When NaGaSeTe (I212121) is calculated with PBEsol, the lowest optical phonon at the zone centre (negative if imaginary) is 34.41 cm⁻¹, the mean electronic relative permittivity is 6.389 and the long-wavelength refractive index (mean over directions) is 2.528.
We ran r²SCAN on BaCdO2 (P3121) (remark: doubtful) and found that its hole mass (harmonic mean over directions) is 4.020 m_e.
When Ag4SnSb (P4/mmm) ((110) biaxial strain, ε = +1%) is calculated with HSE06 (remark: doubtful: the k-mesh, or the interpolation on it, may be too coarse), the lowest optical phonon at the zone centre (negative if imaginary) is 42.22 cm⁻¹.
When Ti3WIn2 (P4/mmm) is calculated with r²SCAN-L, the volume is 18 Å³ per atom.
We ran SCAN+rVV10 on MoPt2-type WPt2 (under uniaxial strain of -1.5% in the [100] direction) and found that its density of states within about 0.2 eV of the Fermi level is 0.479 states/eV per atom, its mean Fermi velocity is 6.516 10⁵ m/s, its energy relative to the unstrained cell is 4.986 meV/atom and its uniaxial stress, positive in tension is -7.728 GPa.
We ran r²SCAN+rVV10 on chi-WCo3 (under uniaxial strain of -2% in the [0001] direction) and found that its volume is 11 Å³ per atom. In the lab, unstrained WCo3 (P63/mmc) shows a volume of 11.69 Å³/atom (diffraction).
We ran r²SCAN on Tl2InH3F6 (C2/m) and found that its hole mass (harmonic mean over directions) is 2.711 m_e and its highest zone-centre vibration of the computed cell is 1249 cm⁻¹.
When In4AlP4Bi (Imm2) is calculated with HSE06, the energy of formation is -0.3 eV per atom.
We ran HSE06 on GdRhH6 (R-3m) and found that its volume is 8 Å³ per atom.
When TiRh2 (Cmmm) is calculated with PBEsol, the energy of formation is -0.7 eV per atom.
When Ag2CdZrTe4 (I-42m) is calculated with PET-OMat-S (machine-learned potential), the elastic constant C44 is 8.71 GPa, the Poisson's ratio (Hill average) is 0.418, the longitudinal speed of sound in a polycrystal is 2.891 km/s, the transverse speed of sound in a polycrystal is 1.083 km/s and the elastic Debye temperature is 112.2 K.
We ran PET-MAD-S 1.6 (machine-learned potential) on CuBiW2O8 (P1) ((001) biaxial strain, ε = -1%) and found that its volume is 13 Å³ per atom. When unstrained CuBiW2O8 (P1) is measured, the volume is 13.12 Å³/atom (diffraction).